Computed values

- MgGeN2 in P3m1, -2% uniaxial strain along [0001]: PBE0 theoretical direct gap E_g,dir 2.184 eV [observed: MgGeN2 (Pna21): band gap 4.28 eV (film, optical transmittance)]
- Al2AuAgO4 in P-6m2, No. 187: r²SCAN theoretical direct gap E_g,dir 2.217 eV